DFT results

We ran PET-OMAD-S (machine-learned potential) on SnPbZnMgTe₄ (space group P2/m, No. 10) and found that its shear modulus (Hill average) is 20.84 GPa, its Young's modulus (Hill average) is 54.36 GPa, its highest zone-centre vibration of the computed cell is 192.6 cm⁻¹, its Poisson's ratio (Hill average) is 0.304, its longitudinal speed of sound in a polycrystal is 3.285 km/s and its transverse speed of sound in a polycrystal is 1.743 km/s.
We ran optB86b-vdW on a slab model of the (001) surface of ordered Sc₀.₅Al₀.₅N (thickness ≈ 8 Å, indexed as {100} in the underlying cubic cell, Y substituted for the outermost Sc) and found that its work function is 2.31 eV.
When the (0001) surface of Al₃Cr (space group P6₃/mmc, No. 194) (thickness t = 9.1 Å) is calculated with HSE06, the net moment is 0.84 μB per atom.
When the (100) surface of FePt2Ni (space group I-4m2) (3.7 Å film) is calculated with AM05, the net moment is 1.17 μB per atom.
When the (001) surface of AuPd₈Fe₂ (space group C2/m, No. 12) (thickness t = 11.8 Å) is calculated with r2SCAN, the mean distance to the nearest neighbour is 2.607 Å, the distance between the film's outermost nuclei is 11.28 Å and the shortest distance between two atoms is 2.477 Å.
When HfNbMnCo (space group F-43m) is calculated with PBEsol, the energy of formation is -0.19 eV per atom.
When a slab model of the (001) surface of AgYS₂ (around 12 Å in thickness, indices relative to the ordered structure's axes, outermost S exchanged for Se) is calculated with r2SCAN, the electron affinity is 3.67 eV.
We ran mBEEF on a V(Mg)⁰ center in ordered Mg₀.₅Zn₀.₅Sc (space group P4mm, No. 99) (32-atom supercell) and found that its density of states within about 0.4 eV of the Fermi level is 0.987 states/eV per atom.
When a neutral Ta vacancy in MgTaRuCo (space group F-43m) (32-atom cell) is calculated with rVV10, the density of states within about 0.4 eV of the Fermi level is 0.587 states/eV per atom.
When a V(S)⁰ center (next to 4 Zn) in Zn₂CdS₂Se (space group P6₃mc, No. 186) (48-atom supercell, referenced to the pure elements) is calculated with r2SCAN+D4, the defect formation energy is 4.10 eV.
We ran vdW-DF3-opt1 on the (010) surface of Sr3Mg2Al4 (space group C2/m) (9.6 Å film) and found that its work function is 3.38 eV.
We ran PET-OMAD-S (machine-learned potential) on a Pb(Sn) center in Sn₂Ni₅Pt (space group I4/mmm, No. 139) (1 out of 8) and found that its substitution energy is 1.37 eV.
When the (010) surface of LaNi2Al5 (space group Immm) (7.0 Å film) is calculated with SG4, the density of states within about 0.2 eV of the Fermi level is 0.560 states/eV per atom.
We ran HSE12s on the (100) surface of In₂Te (space group Cmcm, No. 63) (thickness t = 8.7 Å) and found that its calculated band gap is 0.00 eV.
When the (010) surface of MgMnZn6 (space group Amm2) (12.4 Å film) is calculated with PBEsol, the work function is 3.94 eV.
When a Ta(Zr) center in Cu₂NbZrSi₄ (space group P4mm, No. 99) (1 out of 4) is calculated with r2SCAN, the density of states within about 0.4 eV of the Fermi level is 0.196 states/eV per atom.
When As substituting for Sb in Y5Sb3 (space group P63/mcm) (1 in 12) is calculated with OFR2, the density of states within about 0.4 eV of the Fermi level is 0.764 states/eV per atom.
We ran r2SCAN+D3(BJ) on a V(P)⁰ center (site 3 of 4) in phosphorus (P) (space group Amm2, No. 38) (24-atom supercell) and found that its mean outward shift of the defect site's first shell of neighbours is -0.274 Å and its largest shift of a host atom is 0.852 Å.
We ran SCAN+rVV10 on As substituting for Te (site 4 of 4) in HfSnS2Te2 (space group P3m1) (1 in 12) (remark: doubtful: it includes the strain energy of another functional's geometry) and found that its substitution energy is 0.66 eV.
When a neutral Ga-on-Sc antisite in Sc3PtGa5 (space group P-62m) (27-atom cell, from the pure elements) is calculated with PBEsol, the defect formation energy is 2.23 eV.
When the (100) surface of In₂CdGeAs₄ (space group I-42m, No. 121) (thickness t = 12.0 Å) is calculated with PBEsol+D3, the work function is 3.83 eV.
When the (100) surface of Mg2CuInS4 (space group I-42m) (5.6 Å film) is calculated with HSEsol, the electron affinity is 3.52 eV.
When the (100) surface of Pb5Se4Te (space group Immm) (8.7 Å film) is calculated with BEEF-vdW, the ionization potential is 4.65 eV.
We ran r2SCAN on the (010) surface of Rb₂P₂MnS₆ (space group P2₁/c, No. 14) (thickness t = 18.3 Å) and found that its net moment is 0.45 μB per atom.
We ran r2SCAN+D4 on a V(Cd)⁰ center (site 4 of 4) in Zn₃HgCd₄Se₈ (space group P3m1, No. 156) (48-atom supercell) (remark: doubtful) and found that its net spin moment of the cell is 0.167 μB and its largest spin moment on one atom is 0.037 μB.
When a Fe(Se) center (site 1 of 2) in ε-indium monoselenide (space group P-6m2, No. 187) (1 out of 16) is calculated with LDA, the calculated widest gap near the Fermi level is 0.255 eV and the calculated gap between filled and empty levels is 0.000 eV. Experimentally, undoped InSe (P-6m2) has a band gap of 1.31 eV (4 K, near-band-edge photoluminescence peak).
When the (100) surface of Bi₂Sr₄O (space group I4mm, No. 107) (thickness t = 9.9 Å) is calculated with LDA, the electron affinity is 1.96 eV.
We ran PBEsol on the (001) surface of AlY₂ (space group Pnma, No. 62) (thickness t = 14.1 Å) and found that its surface energy is 1.36 J/m².
We ran r2SCAN+D3(BJ) on a sheet of Zr2TiS4Se2 (space group Cm) (2 layers) (remark: doubtful) and found that its electron affinity is 5.47 eV.
When a Cd(Hg)⁰ center in ZnHgCd₄Se₆ (space group P3m1, No. 156) (48-atom supercell, referenced to the pure elements) is calculated with optB88-vdW (remark: doubtful: it includes the strain energy of another functional's geometry), the defect formation energy is -0.99 eV.
We ran HSE06+D3(BJ) on a Sc(Zr) center (next to 6 S) in Zr₃S₃Se₂Te (space group P3m1, No. 156) (1 out of 12) and found that its density of states within about 0.4 eV of the Fermi level is 0.112 states/eV per atom.
When TiGeN₂O (space group Cc, No. 9) is calculated with HSE06, the energy of formation is -1.25 eV per atom.